{"compound": "Ta2VC3", "space_group": "Immm", "system": "(010) slab, 6.5-Å-thick slab", "method": "GGA-PBEsol", "remark": "doubtful", "DOS within ~0.2 eV of EF [states/eV per atom]": 0.474}
{"compound": "HfSnSi2O8", "space_group": "I-4m2", "method": "GGA-PBE", "longitudinal acoustic velocity (polycrystalline average) [km/s]": 7.319, "polycrystalline transverse sound velocity [km/s]": 3.947, "Debye temperature from elastic wave velocities [K]": 589.5}
{"compound": "ordered SnGe0.5Si1.5N4", "space_group": "Pm", "system": "point defect v(Si)⁰ (site 2 of 3), 28 atoms per supercell", "method": "r²SCAN", "average outward breathing displacement of the defect's nearest neighbours [angstrom]": 0.255, "maximum atomic displacement in the host lattice [angstrom]": 0.428}
{"compound": "MgSnGe4O6", "space_group": "Pmm2", "method": "r²SCAN", "effective mass of electrons [m_0]": 0.43}
{"compound": "zinc-blende gallium(III) phosphide", "space_group": "F-43m", "system": "(110) slab, 7.7-Å-thick slab", "method": "HSE06@PBE", "IP [eV]": 5.8, "experiment": "ionisation energy 6.01 eV ((110) face)"}
{"compound": "ordered Mg0.5Zn0.5O", "space_group": "Cm", "system": "point defect N(O) (site 1 of 8), 1/16 substitution", "method": "B3LYP", "remark": "doubtful", "computed largest Eg near the Fermi energy [eV]": 2.330, "experiment": "Mg0.5Zn0.5O (alloy): band gap 4.5 eV (film, metastable solid solution)"}
{"compound": "ZrSn2GeO8", "space_group": "Pm", "method": "rSCAN", "remark": "doubtful: it includes the strain energy of another functional's geometry", "ΔEf [eV/atom]": -2.3}
{"compound": "In2Ga3AlSb6", "space_group": "P3m1", "method": "r²SCAN", "lattice constant a [angstrom]": 4.424, "unit-cell parameter c [angstrom]": 21.96}